Simulation summary

With DFT (PBEsol), we obtain for Li2NbO6Ta (space group R-3, #148) a calculated direct band gap of 2.881 eV.
With DFT-LDA, we obtain for AsClTi (space group P3m1, #156) (-0.5% biaxial strain in the (0001) plane) a calculated direct band gap of 0.749 eV.
With PBE0@PBE, we obtain for an atomically thin sheet of Hf3S4Se2 (+1% uniaxial strain in its plane, at right angles to a shortest lattice vector) a calculated direct band gap of 2.694 eV.
Calculations on CdZnTe2 (space group P3m1) with HSE06@PBE yield a calculated direct band gap of 1.547 eV.
Calculations on Cs2O3SSc2 (space group R-3m, #166) with DFT-LDA yield a calculated direct band gap of 2.926 eV.
Calculations on O9Pb3Ti2Zr (space group Cmmm, #65) with PBEsol+U yield a calculated direct band gap of 2.365 eV.
Calculations on O9SnSr3Ti2 (space group P4/mmm, #123) (+2.4% uniaxial strain along [100], other dimensions held) with DFT (PBE) yield a calculated direct band gap of 2.178 eV.
Calculations on ordered AlP0.4As0.6 (space group I-4m2, #119) (+1% uniaxial strain along [100]) with r2SCAN meta-GGA yield a calculated direct band gap of 1.873 eV.
With HSE06@PBE, we obtain for O6PbSn2Sr (space group Pmm2, #25) a calculated direct band gap of 3.370 eV.
With mBJ, we obtain for As2STe2 (space group R3m, #160) a calculated direct band gap of 0.287 eV.
With r2SCAN meta-GGA, we obtain for K2InBO4 (space group F-43m) a calculated direct band gap of 2.691 eV.
Experimentally, unstrained FeAsS (P21/c) has a band gap of 0.78 eV. With DFT (PBE), we obtain for arsenopyrite (iron arsenic sulfide) (+2% biaxial strain in the (100) plane, other dimensions held) a calculated direct band gap of 0.844 eV.
Experimentally, unstrained SiO2 (P42/mnm) has an optical gap of 8.75 eV (single crystal, 290 K, optical absorption threshold). With r2SCAN meta-GGA, we obtain for SiO2 (space group I4/mmm) (+1.5% biaxial strain in the (001) plane) a calculated direct band gap of 5.975 eV.
Measurements on CuAlCl4 (P-42c) find an optical gap of 4.39 eV (powder, diffuse reflectance). Calculations on cuprous aluminum tetrachloride (space group Cmmm, #65) with HSE06 hybrid DFT yield a calculated direct band gap of 2.967 eV.
With PBE+D3(BJ), we obtain for palladium thiophosphate (space group P-3m1, #164) (-1.5% biaxial strain in the (0001) plane, other dimensions held) a calculated direct band gap of 1.539 eV.
Calculations on InAl2P3 (space group P3m1) with HSE06@PBE yield a calculated direct band gap of 2.550 eV.
In experiments on CdSe (F-43m), the band gap is 1.7 eV (zincblende, 300 K). With GW (G0W0 from PBE), we obtain for zinc-blende CdSe (space group F-43m) a calculated direct band gap of 1.266 eV.
With r2SCAN meta-GGA, we obtain for Li2O7PbSb2 (space group I4/mmm, #139) a calculated direct band gap of 1.851 eV.
With HSE06@PBE, we obtain for ordered Hf0.5Zr0.5O2 (space group P21/c, #14) a calculated direct band gap of 5.757 eV.
With HSE06@PBE, we obtain for In4SSe2Te (space group P3m1, #156) a calculated direct band gap of 0.747 eV.
Calculations on ordered Hf0.5Ti0.5O2 (space group I-4m2, #119) (+2% uniaxial strain along [001], other dimensions held) with HSE06 hybrid DFT yield a calculated direct band gap of 3.974 eV.
Calculations on ordered AlAs0.5Sb0.5 (space group R3m, #160) (+1.6% biaxial strain in the (10-10) plane) with PBE0@PBE yield a calculated direct band gap of 1.503 eV.
Calculations on MgPbSeTe (space group R3m, #160) with r2SCAN meta-GGA yield a calculated direct band gap of 1.422 eV.
With GW (G0W0 from PBE), we obtain for phosphorus tribromide (space group P63, #173) a calculated direct band gap of 5.006 eV.